1. Al3O6Sc (R-3): MACE-MPA-0+D3(BJ) (machine-learned potential) E_f -3.3 eV per atom
2. InAlO3 (R3m): GGA-PBEsol (remark: doubtful: it includes the strain energy of another functional's geometry) E_f -2.3 eV per atom
3. GeMoSi5W2 (Cm): PET-OMat-S (machine-learned potential) E_f -0.3 eV per atom
4. AuBiCl4 (C2/m): GGA-PBEsol (remark: doubtful: it includes the strain energy of another functional's geometry) E_f -0.6 eV per atom
5. MnNiPt (P3m1): r²SCAN (remark: not the ground state; doubtful: it includes the strain energy of another functional's geometry) E_f -0.2 eV per atom
6. AlAsIn3N3 (Pmmm): GGA-PBE E_f 0.3 eV per atom
7. alpha-quartz SiO2 (P3221): GGA-PBEsol E_f -2.9 eV per atom; vs expt.: formation enthalpy -911 kJ/mol, or -3.15 eV/atom (α quartz, 298.15 K)
8. N2TaW (Pmm2): GGA-PBE E_f -0.6 eV per atom
9. LaO3Sc (C2/c): MACE-MPA-0 (machine-learned potential) E_f -3.7 eV per atom
10. O6PbSrTi2 (P4mm): r²SCAN E_f -3.0 eV per atom
11. C2Rh6ScTe2 (Pm): GGA-PBEsol E_f -0.1 eV per atom
12. MgTe2Zn (P3m1): SevenNet-0 (machine-learned potential) E_f -0.7 eV per atom
13. Bi3SbTe6 (C2/m): r2SCAN+rVV10 (remark: doubtful: it includes the strain energy of another functional's geometry) E_f -0.2 eV per atom
14. hexagonal Si3Ta5: PET-OMat-S (machine-learned potential) E_f -0.5 eV per atom; vs expt.: Si3Ta5 (I4/mcm): formation enthalpy -334.9 kJ/mol, or -0.4339 eV/atom
15. CaFeP (P-6m2): GGA-PBE E_f -0.6 eV per atom
16. MoSiC2 (P3m1): GGA-PBEsol (remark: doubtful: it includes the strain energy of another functional's geometry) E_f 0.2 eV per atom
17. Cd2CrMnO5 (Ima2): PBE+U E_f -1.6 eV per atom
18. TiNbVSi6 (P2): LDA (remark: doubtful: it includes the strain energy of another functional's geometry) E_f -0.6 eV per atom
19. Cs2Te (Fdd2): GGA-PBEsol E_f -1.0 eV per atom; vs expt.: Cs2Te (Pnma): formation enthalpy -361.42 kJ/mol (solution calorimetry)
20. CrCuS2 (R-3m): GGA-PBE (remark: doubtful: it includes the strain energy of another functional's geometry) E_f -0.5 eV per atom
21. C4GeSn5 (R3m): GGA-PBEsol E_f 0.8 eV per atom
22. CrIn3Y8 (P63mc): GGA-PBE E_f -0.3 eV per atom
23. Hf5Pt3Si8 (Pm): LAK (remark: doubtful: it includes the strain energy of another functional's geometry) E_f -0.5 eV per atom
24. orthorhombic PtSi: GGA-PBE (remark: doubtful: it includes the strain energy of another functional's geometry) E_f -0.6 eV per atom; vs expt.: formation enthalpy -120 kJ/mol (298.15 K)